## MgHg4S5 in I-4
r²SCAN+rVV10 results
volume: 24.9 Å³/atom

## Nb2Te3SeI4 in P1, H interstitial (H(i))
r²SCAN+rVV10, against HSE06's band edges results
defect's donor level, below the conduction-band bottom: 0.76 eV
defect's acceptor level, above the valence-band top: 0.65 eV
defect's deepest level, from the nearer band edge: 0.65 eV

## SrCa2Ni3Ir3 in P2
r2SCAN results
net moment: 0.00 μB/atom

## PrEr3S6 in P21/m
r2SCAN results
density: 5.96 g/cm³
energy above competing phases: -12 meV/atom

## Sc2HfFe5Co in P-3m1
r2SCAN results
volume: 14.4 Å³/atom

## Ba2Nb2TeO10 in Pbca
r2SCAN results
net moment: 0.00 μB/atom

## Ta8AsS in P4mm
r2SCAN results
volume: 17.8 Å³/atom

## Ca3HfP2Se2 in R-3m
r²SCAN+rVV10 results
density: 4.68 g/cm³
energy above competing phases: 41 meV/atom
cohesive energy: 5.09 eV/atom
states at Fermi level: 0.03 per eV per atom

## NdAlO3 (neodymium aluminate) in Imma, H interstitial (H(i))
r2SCAN results
remark: may include the filling of a band
binding energy of one added H atom: -3.55 eV

## WMo4Si3 in I4/mcm
r2SCAN results
bulk modulus: 261 GPa

## Ba25SnF54 in P1
HSE06 results
calculated band gap: 6.75 eV

## La3DyNi4 in P3m1
r2SCAN results
density: 6.72 g/cm³
energy above competing phases: 54 meV/atom
states at Fermi level: 1.05 per eV per atom

## Ta5Ga2Sn(001) surface in Fmmm
r2SCAN results
surface energy: 2.06 J/m2

## InGaN2 in P-4
HSE06 results
calculated band gap: 1.22 eV
experimental value: In0.5Ga0.5N (alloy, wurtzite, P63mc): band gap = 1.75 eV (film, 295 K, optical absorption)

## W17InP2 in P4/mmm
r2SCAN results
net moment: 0.00 μB/atom

## InCl (indium(I) chloride) in P4/nmm
r²SCAN+rVV10 results
bulk modulus: 17 GPa

## ZnAl2P2S in Pca21
derived from a search for surface states (r²SCAN) results
share of the crystal's semilocal gap that the face keeps: 99 %

## La3Sb2N in Pnma
r²SCAN+rVV10 results
volume: 30.4 Å³/atom

## LiAg3F2 in P-3m1
r²SCAN, with the LDA for the positron results
positron lifetime in the perfect crystal: 141 ps

## AuAs2 in Pbcn
r2SCAN results
volume: 22.7 Å³/atom

## Bi2SeS2 in R-3m
r²SCAN+rVV10 results
density: 6.85 g/cm³
energy above competing phases: 42 meV/atom
cohesive energy: 3.18 eV/atom

## aragonite calcium carbonate(001) surface
r2SCAN results
surface energy: 0.65 J/m2
experimental value: CaCO3 (R-3c): surface energy = 0.23 J/m² (single crystal, solid-vapour)

## CoIr2Zn in Fm-3m
r2SCAN results
density: 15.78 g/cm³
energy above competing phases: 110 meV/atom
cohesive energy: 5.12 eV/atom
states at Fermi level: 0.82 per eV per atom

## NbMoNi3Si in R3m
r2SCAN results
energy of formation: -0.43 eV/atom

## Si3N4 (silicon nitride) in R3
r2SCAN results
shear modulus: 116 GPa
Young's modulus: 285 GPa
experimental value: Si3N4 (hexagonal): Young's modulus = 310 GPa; Si3N4 (β, P63/m): shear modulus = 122 GPa

## Cu2MgSiTe4 in Pc, carriers: holes
HSE06 with spin-orbit coupling where it matters, at 300 K results
density-of-states mass of the holes in HSE06: 0.44 mₑ

## SrIn2O4 in Fd-3m
r2SCAN results
shear modulus: 31 GPa
Young's modulus: 86 GPa

## K2Os2O9 in P-1
r²SCAN+U results
shear modulus: 11 GPa
Young's modulus: 30 GPa

## spinel manganese chromite
r2SCAN results
density: 4.97 g/cm³
energy above competing phases: -37 meV/atom
cohesive energy: 5.43 eV/atom
experimental value: density = 4.97 g/cm³ (cubic, 293 K)

## cubic zirconium oxysulfide
r2SCAN results
volume: 15.6 Å³/atom
experimental value: volume = 15.40 Å³/atom (diffraction)

## CuHgBeAlTe4 in I-4, interstitial H
the study of a defect (r²SCAN+rVV10, against HSE06's band edges) results
defect's formation energy in mid-gap, under the growth that favours it: 1.25 eV

## Zr2O3Te in P21/c
HSE06 results
calculated least direct gap: 1.65 eV